- hexagonal Ra-Ba-Pt compound RaBaPt2 (P-6m2): linear response in r²SCAN electron-phonon coupling constant λ (r2SCAN) 0.11
- hexagonal Ba-Sn compound BaSn3 (P6_3/mmc): linear response in r²SCAN electron-phonon coupling constant λ (r2SCAN) 0.77
- Pt5PbSi (P4/mmm): linear response in r²SCAN electron-phonon coupling constant λ (r2SCAN) 0.17
- orthorhombic Zr-Tc-Os compound Zr3TcOs2 (Immm): linear response in r²SCAN electron-phonon coupling constant λ (r2SCAN) 0.13
- Pd3Pb (I4/mmm): linear response in r²SCAN electron-phonon coupling constant λ (r2SCAN) 0.21
- tetragonal Li-Au compound LiAu8 (I4/mmm): linear response in r²SCAN electron-phonon coupling constant λ (r2SCAN) 0.25
- RaSr3 (Pm-3m): linear response in r²SCAN electron-phonon coupling constant λ (r2SCAN) 0.13
- hexagonal La-Mg-Cd compound LaMgCd (P-6m2): linear response in r²SCAN electron-phonon coupling constant λ (r2SCAN) 0.86
- cubic Zr-Tc-Ir compound Zr2TcIr (Fm-3m): linear response in r²SCAN electron-phonon coupling constant λ (r2SCAN) 0.13
- tetragonal Rh-Pb compound RhPb2 (I4/mcm): linear response in r²SCAN electron-phonon coupling constant λ (r2SCAN) 0.57
- cubic ordered Ba0.5Sr0.5 (Pm-3m): linear response in r²SCAN electron-phonon coupling constant λ (r2SCAN) 0.23
- ScRuSb (F-43m): linear response in r²SCAN electron-phonon coupling constant λ (r2SCAN) 1.29
- La3Al (Pm-3m): linear response in r²SCAN electron-phonon coupling constant λ (r2SCAN) 2.99; vs experiment: electron–phonon coupling constant 0.88 (single crystal, by McMillan's formula, McMillan equation)
- orthorhombic hafnium molybdenum technetium germanide Hf3MoTc2Ge3 (Amm2): linear response in r²SCAN electron-phonon coupling constant λ (r2SCAN) 0.44
- tetragonal Au-In-Pb compound Au2InPb3 (P-4m2): linear response in r²SCAN electron-phonon coupling constant λ (r2SCAN) 0.87
- Zr6RuPb2 (P-62m): linear response in r²SCAN electron-phonon coupling constant λ (r2SCAN) 0.93